Compound; Space group; System; experiment; Functional; Result
MoSeTe; P6̄m2, #187; -1% equibiaxial strain in (0001); -; rev-vdW-DF2; calculated minimum direct energy gap 0.703 eV
CrB2; P63/mmc; on the lattice of WB2; unstrained CrB2 (P6/mmm): bulk modulus = 228 GPa; GGA-PBEsol; bulk modulus K 138 GPa
Pb₃Tl₂O₅F₂; I4/mmm, #139; -; -; GGA-PBEsol; ΔEf -1.06 eV per atom
BaTiO3; Amm2; +1.2% biaxial strain in the (001) plane; unstrained BaTiO3 (tetragonal, P4mm): band gap = 3.2 eV (approximate); PBE0; calculated electronic band gap 4.34 eV
Al7P2As5; R3m; +1% biaxial strain in the (0001) plane; -; GGA-PBE; me* 0.34 mₑ
La2PbSnO6; R-3; -; -; GGA-PBEsol; εs 26.2
cadmium vanadium oxide (CdVO₃); Cmcm, #63; -; CdVO3 (Pnma): net moment = 0.2 μB/atom (roughly, at 2 K, by SQUID magnetometry, on a polycrystal); WC; magnetic moment per atom 0.20 μB/atom
sphene (CaTiSiO₅); C2/c, #15; +1.5% equibiaxial strain in (100); unstrained CaTiSiO5 (C2/c): volume = 11.43 Å³/atom (diffraction); rigid-ion Morse (force field); volume 11.9 Å³ per atom
ZrSnO4; Cmmm; -3% biaxial strain in the (010) plane, other dimensions held; -; rigid-ion Morse (force field); "strain-induced change in total energy 48.74 meV/atom; mean in-plane stress (negative in compression) -22.84 GPa"
MgZnSi₂O₆; Cm, #8; with the lattice vectors of MgZnGe₂O₆; -; HSE06@PBE; calculated electronic band gap 3.52 eV
kesterite Cu2ZnSnSe4; I-4; +1.5% biaxial strain in the (001) plane, other dimensions held; -; GGA-PBEsol; "average nearest-neighbor distance ⟨dNN⟩ 2.443 angstrom; minimum distance from Se to its nearest neighbors 2.408 angstrom; distance from Se to its farthest first-shell neighbor 2.612 angstrom"
magnesium manganese oxide (MgMnO₂); C2/m, #12; with the lattice vectors of CdMnO₂; -; BLYP; calculated electronic band gap 0.86 eV
L12 PtAu3; Pm-3m; +0.5% uniaxial strain along [111]; -; EAM (force field); volume 17.3 Å³ per atom
Hg₃SSeTe; P3m1, #156; +0.8% equibiaxial strain in (0001); -; PET-OMat-S (machine-learned potential); volume 31.8 Å³ per atom
intermetallic Hf₂PtNiSn₂; R3m, #160; +1.5% equibiaxial strain in (0001); -; GW (G0W0@PBE); calculated electronic band gap 0.86 eV
SiSn; R3m, #160; -2.25% [112̄0] uniaxial strain; -; LAK; volume 28.0 Å³ per atom